We ran HSE06 on tetragonal Na2ZnGeSe4 (space group I-4, No. 82) and found that its calculated bandgap is 2.64 eV.

We ran r²SCAN+rVV10 with independent particles and HSE06's gap, where absorption reaches 1 per μm on tetragonal SrBr2F (space group I4/mmm, No. 139) (remark: by direct transitions alone, 2.32 eV above the indirect gap) and found that its absorption onset (α = 1 μm⁻¹) is 5.32 eV.

We ran r²SCAN on orthorhombic SrGd2B2N4 (space group Immm, No. 71) and found that its V/N is 13.1 Å3/atom.

We ran r²SCAN+U+rVV10 on InCr3O6 (space group R3) and found that its max. atomic moment is 2.43 μ_B, its magnetisation μ0M is 0.34 T and its energy gain of the FM state over the most stable alternative spin configuration is -7 meV per magnetic atom.

When SiAsH (space group P3m1) is calculated with r²SCAN, the net magnetization is 0.00 μB/atom.

When monoclinic KAcSiSe4 (space group P21, No. 4) is calculated with r²SCAN+rVV10, the energy separation to the next band at the valence band maximum is 0.30 eV, the smallest splitting between the lowest and next conduction bands near the conduction band minimum is 0.28 eV and the smallest energy separation to the next band among states near the valence band maximum is 0.20 eV.

When tetragonal MgPd2Be (space group P4/mmm, No. 123) is calculated with r²SCAN, the crystallographic density Dx is 7.59 g/cm3, the E_hull (compound itself excluded from the hull) is 22 meV atom⁻¹ and the density of states at the Fermi energy is 0.22 per eV per atom.

When cubic KNiHg8 (space group Fm-3m, No. 225) is calculated with r²SCAN, the calculated bandgap is 0.00 eV.

When orthorhombic Li2Al (space group Cmcm, No. 63) is calculated with r²SCAN, the plasma energy (minimum over polarisation directions) is 3.41 eV, the solar absorptance αs (flat surface) is 44 %, the localised surface plasmon Q factor (−ε1/ε2) for 300 nm light is 1.26, the optical reflectance for 300 nm light is 68 % and the daylight transmittance at a film thickness of 10 nm is 20 %.

We ran r²SCAN+rVV10 on orthorhombic ZrOS (space group Pnma, No. 62) and found that its pressure dependence of the mean index of refraction d⟨n⟩/dP is 3.82 10⁻³ per GPa, its maximum stress-optic constant C is 14.46 per TPa, its maximum acousto-optic figure of merit M2 for longitudinal waves is 5.44 10⁻¹⁵ s³/kg and its max. Brillouin FOM (n⁷p²/ρv) is 323 10⁻⁹ m² s/kg.

When hexagonal ordered Rb0.5K0.5Te (space group P63/mmc, No. 194) is calculated with r²SCAN+rVV10, the Debye average elastic wave velocity (vm) is 1.51 km/s, the highest acoustic velocity v_max over all propagation directions is 2.66 km/s, the min. single-crystal sound speed (all directions) is 1.14 km/s, the acoustic impedance Z (polycrystal) is 9.1 MRayl and the minimum lattice thermal conductivity at 300 K (Cahill model) is 0.23 W m⁻¹ K⁻¹.

We ran r²SCAN+rVV10 on monoclinic Ba2LaN2Cl (space group Pc, No. 7) and found that its V/N is 23.9 Å3/atom.

We ran r²SCAN on cubic Sm2Bi2Si3O12 (space group I213, No. 199) (remark: 4f moments left out) and found that its net magnetization is 0.00 μB/atom.

When Lu7Y2Pd5Cu2 (space group P4mm) is calculated with r²SCAN, the lowest optic-mode frequency ω_opt,min is 21 cm⁻¹, the maximum phonon frequency ω_max at the Gamma point (no NAC) is 140 cm⁻¹ and the ν(Y) for oscillation in unison with its own images is 88 cm⁻¹.

We ran r²SCAN+rVV10 on trigonal ZnGe2As2S2 (space group P-3m1, No. 164) and found that its V/N is 21.8 Å3/atom.

We ran HSE06 on monoclinic CsWO3(OH) (space group P21, No. 4) and found that its calculated bandgap is 4.78 eV.

When La(N3)3 (space group P-1) is calculated with r²SCAN, the net magnetization is 0.00 μB/atom.

When orthorhombic RbICl2 (space group Pnma, No. 62) is calculated with r²SCAN+rVV10, the formation energy is -1.33 eV per atom. Experimentally, RbICl2 (Pnma) has a formation enthalpy of -491.3 kJ/mol, or -1.273 eV/atom (powder, reaction calorimetry with aqueous silver nitrate).

When Gd(OH)3 (space group P63/m) is calculated with r²SCAN, the V/N is 9.0 Å3/atom. In the lab, Gd(OH)3 (P63/m) shows a volume of 9.00 Å³/atom (diffraction).

We ran r²SCAN on hexagonal Na4Be4AsP3 (space group P-6m2, No. 187) and found that its calculated bandgap is 1.44 eV.

We ran r²SCAN+rVV10 on trigonal SrPbSn (space group P-3m1, No. 164) and found that its V/N is 33.5 Å3/atom.

We ran r²SCAN+U on cubic Ga5Cr3O12 (space group I213, No. 199) and found that its V/N is 10.0 Å3/atom.

When Sr3CoN3 (space group P63/m) is calculated with r²SCAN, the max. atomic moment is 2.19 μ_B and the magnetisation μ0M is 0.00 T.

We ran r²SCAN on YbHgSn (space group P63mc) and found that its ρph(300 K) along the best-conducting direction (r2SCAN) is 33.55 μΩ cm, its resistivity anisotropy ρ_max/ρ_min (r2SCAN) is 2.29, its phonon contribution to the resistivity at 77 K (Ziman formula, r2SCAN meta-GGA) is 9.23 μΩ cm, its temperature coefficient of the phonon-limited resistivity at 300 K in r2SCAN is 0.341 % per K, its τ_Drude (300 K, r2SCAN) is 24.2 fs and its Drude plasma frequency calculated with r2SCAN is 2.21 eV.